Computed values

LDA run on delafossite AgInO₂ (R-3m), -1% uniaxial strain parallel to [11-20] finished: volume per atom = 14.3 Å3/atom [expt.: unstrained AgInO2 (R-3m): volume 14.63 Å³/atom (diffraction)]
HSE06 run on kesterite Cu₂ZnSnSe₄ finished: calculated energy band gap = 0.78 eV [expt.: band gap 1.0 eV (direct)]
vdW-DF-cx run on tetragonal Rb₄SSe (P4/mmm), +1% biaxial strain parallel to (001), zero out-of-plane strain finished: strain energy E_s = 1.092 meV per atom, average of the two in-plane principal stresses (tension taken as positive) = 0.421 GPa
TM run on tetragonal Sc₃PdAg₂ intermetallic (P4/mmm) finished: E_f = -0.42 eV/atom
r2SCAN run on orthorhombic hafnium molybdenum nitride (HfMo₂N₂) (Immm) finished: E_f = -0.74 eV/atom
r2SCAN+rVV10 run on Sr2K2NiO2Se2 (I4/mmm) finished: volume per atom = 20.7 Å3/atom
LDA run on tetragonal potassium cadmium tin sulfide (K₂CdSnS₄) (I-42m), ε_biax = +0.5% in the (110) plane finished: volume per atom = 23.7 Å3/atom
r2SCAN run on Co2GaGe (Fm-3m), +4.5% biaxial strain in the (001) plane finished: volume per atom = 12.4 Å3/atom
r2SCAN run on PtCoO2 (R-3m), +1.5% biaxial strain in the (10-10) plane finished: strain energy E_s = 8.084 meV per atom, average of the two in-plane principal stresses (tension taken as positive) = 8.212 GPa
PBEsol run on orthorhombic nickel silicide (NiSi) (Pmmn) finished: volume per atom = 11.3 Å3/atom [expt.: NiSi (Pnma): volume 12.15 Å³/atom (diffraction)]
PBEsol run on kotulskite (PdTe), +2.4% uniaxial deformation along [1-100], cell otherwise fixed (remark: without LO-TO splitting) finished: ω_max(Γ) = 183 1/cm
SG4 run on TiAuZnAl (Pmmm) finished: density of states N(E) averaged over approximately E_F ± 0.2 eV = 0.549 states/eV per atom, average electron speed at the Fermi level = 4.481 10⁵ m/s